First-principles data

PBE run on FePdSi2 in P21, (001) surface, 14.0 Å film (remark: doubtful) finished: mean distance to the closest neighbouring atom = 2.356 Å, slab thickness d between the centres of the outermost atoms = 12.79 Å, shortest interatomic distance = 2.291 Å
HSE06@PBE run on polar orthorhombic ZrO2, (100) surface plane, 7.9 Å thick film finished: ionisation energy = 8.54 eV
MEAM (force field) run on CuAu-type NiPt, (110) surface plane, 11.5 Å thick film finished: surface energy σ = 2.18 J/m^2
SCC-DFTB (tight binding) run on hcp Ag in P63/mmc, (0001) surface, 9.7 Å film finished: surface energy σ = 1.07 J/m^2 [measured: Ag (Fm-3m): mean surface energy 1.14 J/m²]
RPBE+D3 run on zinc-blende CdTe in F-43m, (110) surface plane, 11.7 Å thick film finished: ionisation energy = 5.19 eV [measured: ionisation energy 5.8 eV ((110) face)]
LDA run on InAl5N6 in R3, neutral Al vacancy (site 1 of 3), 24-atom cell finished: total spin moment per cell = 3 μ_B, largest single-site spin moment (m_max) = 0.765 μ_B
LDA run on hexagonal InN, neutral carbon at an interstitial site (C_i), in the indium-rich limit, using a cell of 36 atoms (remark: doubtful: it includes the strain energy of another functional's geometry) finished: defect formation enthalpy ΔH_f = 4.06 eV
RPBE run on orthorhombic ordered LaAl1.5In0.5 in Pmm2 finished: electronic density of states near the Fermi level (within about 0.4 eV) = 0.613 states/eV per atom
HSE06@PBE run on alpha-quartz SiO2 in P3221 finished: calculated band-gap energy = 7.79 eV [measured: band gap 9.0 eV (quartz, approximate)]
revPBE run on bunsenite (NiO) (remark: not the ground state) finished: electronic density of states near the Fermi level (within about 0.2 eV) = 0.442 states/eV per atom, mean Fermi speed = 2.659 10⁵ m/s, electron spin polarization in an energy window around E_F = 14.15 %, largest single-site spin moment (m_max) = 1.526 μ_B [measured: ordered moment 1.94 μB (for Ni, at 2 K, by neutron diffraction, on a powder)]
r2SCAN run on trigonal ordered Ga0.5Al0.5As in P3m1 finished: calculated lowest direct bandgap = 1.195 eV
PBEsol run on rhombohedral Cd1 Ni1 O2 in R-3m, neutral vacancy on the nickel sublattice (VNi), relative to the pure elements, supercell of 32 atoms (remark: doubtful) finished: defect formation enthalpy ΔH_f = 0.93 eV
PBE run on CrB-type YGe, (010) surface plane, 10.8 Å thick film finished: work function φ = 2.57 eV
PBE run on monoclinic Ge4 Hf1 O16 Si2 Zr1 in C2/m (remark: doubtful: it includes the strain energy of another functional's geometry) finished: formation enthalpy = -2.16 eV per atom
PBEsol run on tetragonal In1 Te1 in I4/mcm, (101) surface plane, 8.1 Å thick film finished: ionisation energy = 4.28 eV
PBEsol run on hexagonal C2 Si1 Zr1 in P63mc, (11-20) surface plane, 4.9 Å thick film finished: work function φ = 3.56 eV